DFT results

Within GGA-PBE, delafossite CuTaN2 (biaxially strained by +1.6% in the (10-10) plane) (remark: doubtful) is found to have a mean electron effective mass of 0.39 electron masses.
Cd2AsBr (R3m, rhombohedral) was studied in MACE-MPA-0 (machine-learned potential), where its formation energy equals -0.39 eV per atom.
Mn2PI (P3m1) was studied in rev-vdW-DF2, where its lattice constant a equals 3.954 Å, its lattice constant c equals 6.825 Å, its density equals 4.812 g/cm³ and its mean distance to the nearest neighbour equals 2.386 Å.
HfPtSe2Te2 (P2/m, monoclinic) was studied in RPBE (remark: doubtful: it includes the strain energy of another functional's geometry), where its formation energy equals -0.54 eV per atom.
MnFePt2 (I-4m2, tetragonal) was studied in GGA-PBE, where its net magnetic moment equals 0.14 μB per atom.
Within PBE+D3(BJ), PbHgSeTe (P3m1, trigonal) is found to have a volume of 38.2 Å³ per atom.
FeBiI (Pmn21, orthorhombic) (uniaxial strain ∥ [001]: -2.25%, transverse dimensions constant) was studied in GGA-PBEsol, where its mean distance to the nearest neighbour equals 2.581 Å, its shortest distance from Bi to its first shell of neighbours equals 2.587 Å and its longest distance from Bi to its first shell of neighbours equals 2.650 Å.
Within GGA-PBE, hexagonal ZnSe (biaxially strained by +2% in the (0001) plane) is found to have a volume of 24.3 Å³ per atom. As measured, unstrained ZnSe (P63mc) has a volume of 22.39 Å³/atom (diffraction).
TiReSi (P-62m, hexagonal) was studied in r²SCAN, where its volume equals 14.3 Å³ per atom.
Within r²SCAN, WTi3Si2Ge2 (Pm, monoclinic) is found to have a lattice constant a of 4.924 Å, a lattice constant b of 3.053 Å, a lattice constant c of 8.172 Å, a density of 7.149 g/cm³, a mean distance to the nearest neighbour of 2.635 Å and a β of the conventional cell of 90.34 °.
bcc Fe (Im-3m, cubic) (at 6 GPa) was studied in RPBE, where its density of states within about 0.2 eV of the Fermi level equals 0.958 states/eV per atom, its mean Fermi velocity equals 3.940 10⁵ m/s, its spin polarisation near the Fermi level equals 45.52 %, its largest spin moment on one atom equals 2.213 μB, its Drude plasma energy (mean over directions) equals 6.669 eV and its resistivity times mean free path, ρλ (mean over directions) equals 5.476 10⁻¹⁶ Ω m². In experiments on Fe (Im-3m) at ambient pressure, the ordered moment is 2.18 μB (for Fe, net of 3d and 4s parts, neutron diffraction) and the plasma energy is 4.1 eV.
Within PET-MAD-S 1.6+D3(BJ) (machine-learned potential), ordered Mg0.5Zn0.5O (Cm, monoclinic) (biaxially strained by -3% in the (001) plane) is found to have an energy relative to the unstrained cell of 14.71 meV/atom and a mean in-plane stress, positive in tension of -6.972 GPa.
ZrCrCu6 (Pmm2) was studied in MACE-MPA-0 (machine-learned potential), where its volume equals 13.7 Å³ per atom.
B3 AgBr was studied in GGA-PBEsol, where its Poisson's ratio (Hill average) equals 0.449, its longitudinal speed of sound in a polycrystal equals 2.781 km/s, its transverse speed of sound in a polycrystal equals 0.846 km/s and its elastic Debye temperature equals 93.47 K. In the lab, AgBr (Fm-3m) shows a Poisson's ratio of 0.401 (isotropic-solid value), a longitudinal speed of sound of 2.9 km/s and a Debye temperature of 140 K (calorimetric, fit at T near theta/2).
ordered Ga0.5Al0.5N (P3m1, trigonal) (biaxially strained by +3% in the (0001) plane) was studied in GGA-PBEsol, where its calculated band gap equals 2.40 eV.
Within PW91, CuSe (P4/nmm, tetragonal) (remark: doubtful: it includes the strain energy of another functional's geometry) is found to have an energy relative to the P63/mmc structure of 66.71 meV/atom.
tetragonal BaFe2As2 (I4/mmm) (-1% biaxial strain in the (001) plane) was studied in GGA-PBE (remark: doubtful), where its lattice constant a equals 3.923 Å, its lattice constant c equals 12.75 Å, its density equals 6.748 g/cm³, its mean distance to the nearest neighbour equals 2.532 Å, its shortest distance from Fe to its first shell of neighbours equals 2.316 Å and its longest distance from Fe to its first shell of neighbours equals 2.316 Å. Experiment gives unstrained BaFe2As2 (tetragonal, I4/mmm) a = 3.96, c = 12.99 Å (298 K).
Within GGA-PBE, SnSi2CGe2 (Imm2, orthorhombic) (biaxially strained by +2.4% in the (100) plane) is found to have a lattice constant a of 3.804 Å, a lattice constant b of 11.60 Å, a lattice constant c of 5.556 Å, a density of 4.501 g/cm³, a mean distance to the nearest neighbour of 2.158 Å and a shortest distance from Sn to its first shell of neighbours of 2.318 Å.
CdI2-type HfS2 (under +0.75% shear between [1-100] and [0001]) was studied in GW (G0W0 from PBE), where its calculated band gap equals 1.79 eV. When unstrained HfS2 (P-3m1) is measured, the band gap is 1.96 eV.
W2NbGe2Si4 (C2/m, monoclinic) was studied in MS2 (remark: doubtful: it includes the strain energy of another functional's geometry), where its formation energy equals -0.22 eV per atom.
Within GGA-PBE, rock-salt ZrN (uniaxial strain ∥ [001]: -2.4%, transverse dimensions constant) (remark: without LO-TO splitting) is found to have a highest zone-center phonon frequency of 542 cm⁻¹.
Within PBE+D3(BJ), α-SnO (P4/nmm, tetragonal) (+3.6% equibiaxial strain in (001), other strain components zero) (remark: without LO-TO splitting) is found to have a highest zone-center phonon frequency of 386 cm⁻¹.
Within GGA-PBEsol, LuGaO3 (P63/mmc) is found to have a calculated band gap of 2.17 eV.
Within GGA-PBE, Sn3GeO8 (Cm) is found to have a calculated band gap of 0.50 eV.
Within HSE06@PBE, K2HgSiSe4 (I-4, tetragonal) is found to have a calculated smallest direct gap of 2.263 eV.
Within PET-OMat-S (machine-learned potential), Sc2InAlN4 (C2/m) (+2.4% uniaxial strain along [100]) is found to have a volume of 11.3 Å³ per atom.
Within rVV10, VSnTe4 (P2/m, monoclinic) (under +1.5% shear between [100] and [010]) is found to have a density of states within about 0.4 eV of the Fermi level of 0.740 states/eV per atom, a largest spin moment on one atom of 1.210 μB, an energy relative to the unstrained cell of 0.171 meV/atom and a shear stress of 0.118 GPa.
KAg3O2 (P-3m1, trigonal) was studied in LAK (remark: doubtful: it includes the strain energy of another functional's geometry), where its formation energy equals -0.51 eV per atom.
CdMg3O4 (P-4m2) was studied in GGA-PBEsol, where its volume equals 12.9 Å³ per atom.
AlNbAs2Cl2 (P2/m, monoclinic) was studied in r2SCAN+D3(BJ), where its formation energy equals -0.59 eV per atom.
Within PBEsol+D3(BJ), wurtzite AlSb is found to have a calculated band gap of 0.96 eV. In experiments on AlSb (cubic, F-43m), the band gap is 1.62 eV (298 K).
ordered W0.75Mo0.25Se2 (P-6m2, hexagonal) (uniaxially strained by +2% along [11-20]) was studied in rev-vdW-DF2, where its lattice constant c equals 26.05 Å, its density equals 8.498 g/cm³, its mean distance to the nearest neighbour equals 2.539 Å, its shortest distance from W to its first shell of neighbours equals 2.541 Å, its longest distance from W to its first shell of neighbours equals 2.556 Å and its mean transverse strain equals -0.391 %.